Formula; Symmetry; System; Theory; Remark; Result; experiment
tetragonal NbO2 (niobium(IV) oxide); I41/amd, no. 141; at 9 GPa; PET-OMAD-S (machine-learned potential); -; volume 11.2 Å³ per atom; NbO2 (I41/a) at ambient pressure: volume 11.59 Å³/atom (diffraction)
rutile tin(IV) oxide; P42/mnm, no. 136; -; PBE; -; volume 12.6 Å³ per atom; volume 11.91 Å³/atom (diffraction)
NbWS2Se2; P3m1; +1% biaxial strain in the (0001) plane; optB88-vdW; -; N(E) within ~0.2 eV of E_F 0.490 states/eV per atom; -
hexagonal tin antimonide (Sn3Sb4); P63/m, no. 176; -; PET-MAD-S 1.6 (machine-learned potential); -; "G_H 5.84 GPa; Hill-averaged Young's modulus 15.31 GPa; C11 17.66 GPa; C12 10.45 GPa; C13 9.27 GPa; C33 31.49 GPa"; -
rhombohedral indium gallium arsenide (In2Ga5As7); R3m, no. 160; +2% biaxial strain in the (0001) plane; PBE; -; "a-axis length 4.240 angstrom; c lattice constant 70.70 angstrom; theoretical density 4.990 g/cm3; mean distance to the closest neighbouring atom 2.522 angstrom; shortest Ga nearest-neighbour distance 2.485 angstrom; distance from gallium to the furthest atom in its first coordination sphere 2.566 angstrom"; -
rhombohedral cesium hafnium zirconium iodide (Cs4HfZrI12); R-3m, no. 166; -; PET-OMat-S (machine-learned potential); without LO-TO splitting; highest optical phonon frequency at Γ 189 1/cm; -
tetragonal lanthanum manganese antimonide (La2MnSb4); P-4m2, no. 115; +5.4% shear strain between [100] and [001]; PBEsol; -; "N(E) within ~0.4 eV of E_F 0.478 states/eV per atom; highest spin magnetic moment among all atomic sites 3.178 μB; strain energy 7.638 meV per atom; shear stress component 1.717 GPa"; -
tetragonal barium zirconium tin oxide (Ba2ZrSnO6); P4/mmm, no. 123; -; PBEsol; -; "theoretical density 6.682 g/cm3; mean distance to the closest neighbouring atom 2.243 angstrom; a-axis length 4.175 angstrom; c lattice constant 8.279 angstrom; average distance from the Sn site to its 4 nearest neighbors 2.069 angstrom"; -